DFT-LDA run on Mo4S2AsTe5 [P3m1], far configuration finished: net spin moment of the cell = 0.000 μB, largest spin moment on one atom = 0.000 μB
rev-vdW-DF2 run on SnGe7 [Pmm2], Bi substituting for Sn (Bi(Sn)), substitution level 1/4 (remark: doubtful: it includes the strain energy of another functional's geometry) finished: substitution energy = 0.7 eV
DFT-LDA run on W2GeSi3 [Fdd2], Ga substituting for Si (Ga(Si)) (next to 3 Ge, 2 Si and 5 W), substitution level 1/12 finished: lattice constant a = 6.441 Å, lattice constant b = 6.436 Å, lattice constant c = 15.84 Å, mean distance from the doped site to its 10 nearest neighbours = 2.650 Å, change in volume per atom = 0.593 %
DFT-LDA run on E-phase TiNiSi, (0 1 0)-oriented surface, t_film = 3.6 Å finished: density of states within about 0.2 eV of the Fermi level = 0.895 states/eV per atom
r²SCAN+D3(BJ) run on SnC [P63mc], N substituting for C (N(C)) (site 2 of 3), substitution level 1/18 (remark: doubtful: the moment doesn't fit the electron count, so bands are partly filled on this k-mesh) finished: net spin moment of the cell = 0.500 μB, largest spin moment on one atom = 0.049 μB
PBE+U run on α-V2O5 finished: computed smallest direct gap = 2.467 eV; vs experiment: smallest direct gap 2.3 eV (powder, diffuse reflectance)
r²SCAN run on chalcopyrite BeSnAs2 [I-42d], (1 1 0)-oriented surface, t_film = 15.8 Å finished: ionization energy = 5.1 eV
DFT-LDA run on CdMg2ZnO4 [Amm2], In substituting for Zn (In(Zn)), substitution level 1/4 (remark: doubtful: it includes the strain energy of another functional's geometry) finished: substitution energy = 0.4 eV
GGA-PBE run on L12 PdNi3 [Pm-3m], (111) surface, 8.4 Å film finished: net magnetic moment = 0.6 μB/atom
GGA-PBEsol run on SnGe2SeTe2 [P3m1], neutral Te self-interstitial (Te(i)), simulation box of 24 atoms finished: largest shift of a host atom = 2.057 Å
MACE-MPA-0 (machine-learned potential) run on CsSrCl3 [Cmcm] finished: formation energy = -2.4 eV/atom
GGA-PBEsol run on Pt2Si [I4/mmm] finished: density of states within about 0.4 eV of the Fermi level = 0.270 states/eV per atom
GGA-PBEsol run on Pd4S [P-421c], neutral S vacancy (V(S)), simulation box of 40 atoms finished: density of states within about 0.4 eV of the Fermi level = 0.718 states/eV per atom
r²SCAN+D3(BJ) run on PtSSe [P21/m] finished: lattice constant a = 5.215 Å, lattice constant b = 3.636 Å, lattice constant c = 6.299 Å, density = 8.511 g/cm³, mean distance to the nearest neighbour = 2.425 Å, β of the conventional cell = 90.27 °
PET-OMAD-S (machine-learned potential) run on MoSiC2 [P3m1], neutral Si vacancy (site 1 of 2), 32-atom cell, from the pure elements finished: formation energy = 5.9 eV
GGA-PBEsol run on rock salt TaC, (0 0 1)-oriented surface, t_film = 17.9 Å (remark: doubtful: it includes the strain energy of another functional's geometry) finished: surface energy = 1.9 J/m2; vs experiment: TaC (phase not stated): mean surface energy 1.29 J/m² (1373 K)